Computed values

## tetragonal Sc2PdCu in P4/mmm
PET-OMAD-S (machine-learned potential) results
formation energy from the elements: -0.6 eV atom⁻¹

## cubic TiFe2Pb in Fm-3m
HSE06 results
formation energy from the elements: 0.6 eV atom⁻¹

## moganite (SiO2) in C2/c, +3% biaxial strain in the (100) plane
LDA results
volume: 13 Å3/atom
lab value: unstrained SiO2 (C2/c): volume 12.67 Å³/atom (298 K, diffraction)

## YAlSi2O7 in C2
PBEsol results
GH: 72.81 GPa
Young's modulus E in the Hill approximation: 189.3 GPa
Hill-averaged Poisson ratio: 0.300
longitudinal wave velocity of the polycrystalline aggregate: 8.055 km s⁻¹
polycrystalline transverse sound velocity: 4.307 km s⁻¹

## orthorhombic ordered Sc0.5Ga0.5N in Pmm2, in the unit cell of ScInN2
HSE06 results
calculated E_gap: 1.8 eV

## monoclinic Mg2NiN2 in C2/m, biaxial ε∥ = -1.5%, (001) plane
HSE06 results
energy relative to the unstrained structure: 4.379 meV per atom
direction-averaged in-plane stress σip (positive for tension): -3.904 GPa

## Ca2SnGeSe4 in P2/m
evGW0@r²SCAN results
calculated E_gap: 1.7 eV

## orthorhombic ordered AlP0.5Sb0.5 in Pmc21, biaxial ε∥ = +1%, (001) plane
PBE0 results
calculated direct gap Eg,dir: 2.088 eV

## tetragonal ordered In0.75Ga0.25As in P-4m2
LDA (VWN) results
calculated E_gap: 0.0 eV
lab value: In0.75Ga0.25As (alloy, F-43m): band gap 0.57 eV (12 K, band-to-band photoluminescence peak)

## monoclinic La2AgAuIn2Ga4 in C2, biaxial ε∥ = +0.8%, (001) plane
vdW-DF-C09 results
average DOS within approximately ±0.2 eV of the Fermi level: 0.308 states/eV per atom

## post-perovskite MgGeO3 in Cmcm, biaxial ε∥ = +0.5%, (100) plane
PBEsol results
volume: 9 Å3/atom
lab value: unstrained MgGeO3 (C2/c): volume 10.88 Å³/atom (293 K, diffraction)

## SrPd2Al3 in P6/mmm
PBEsol results
lowest optical-branch frequency at the BZ center (negative for an imaginary mode): 96.01 cm⁻¹

## monoclinic La3Y2Si2O12 in C2/m
PBEsol results
polycrystalline transverse sound velocity: 3.361 km s⁻¹
Debye characteristic temperature from elastic data: 474.1 K

## rhombohedral In5Ga2Sb7 in R3m
r²SCAN+D4 results
volume: 33 Å3/atom

## hexagonal NbSnS2Se2 in P-6m2, at 1 gigapascals
LDA results
remark: without LO-TO splitting
highest optical phonon frequency at Γ: 369 cm⁻¹

## trigonal ordered Rb0.5Cs0.5ZnAs in P-3m1
PBEsol results
single-crystal elastic constant C13: 8.82 GPa
single-crystal elastic constant C33: 50.11 GPa
single-crystal elastic constant C44: 14.64 GPa
Hill-averaged Poisson ratio: 0.222
longitudinal wave velocity of the polycrystalline aggregate: 3.655 km s⁻¹
polycrystalline transverse sound velocity: 2.184 km s⁻¹